Simulation summary

Cu2InGaTe4 [I-42m], +1% biaxial strain in the (001) plane by r²SCAN+D3(BJ)-ATM+SOC → strain energy 1.176 meV per atom, average in-plane stress (tensile positive) 0.651 GPa
AlCl6Cr [R-3, #148] by HSE12s → θD^el 412.9 K
C2CuK [P4_2/mmc, #131] by r²SCAN → average volume per atom 22.5 Å³/atom; vs lab value: volume = 22.92 Å³/atom (diffraction)
LaCoO3 [Imma], on the lattice of LaAlO3 by HISS (remark: doubtful) → computed min. direct gap 3.685 eV; vs lab value: unstrained LaCoO3 (R-3c): band gap = 0.3 eV
AlInNa2Se4 [I-4, #82], constrained to the Ag2InAlSe4 lattice by r²SCAN → lowest zone-center optical phonon frequency (negative if imaginary) 28.68 1/cm
ordered AlP0.6As0.4 [R3m, #160], -2.4% (0001) biaxial strain by r²SCAN (remark: without LO-TO splitting) → top zone-centre optical mode 485 1/cm
Ta2CoAl3 [R-3m] by r²SCAN → average volume per atom 14.5 Å³/atom
Nb2O5 [Pmmn, #59] by DD-r²SCANH → computed bandgap 4.47 eV; vs lab value: Nb2O5 (phase not stated): band gap = 3.4 eV (approximate)
Al2As3Ga [P31m, #157] by HSE06 → computed bandgap 1.93 eV
CdN2Sn [R-3m, #166] by PBEsol → average volume per atom 12.6 Å³/atom
thortveitite-type Sc2Ge2O7 [C2/m] by PBEsol → average volume per atom 12.4 Å³/atom
ordered Ta5Mo0.5W0.5 [C2/m, #12], +1.5% (001) biaxial strain by r²SCAN → N(E) within ~0.4 eV of EF 1.101 states/eV per atom, strain energy 6.534 meV per atom, average in-plane stress (tensile positive) 3.510 GPa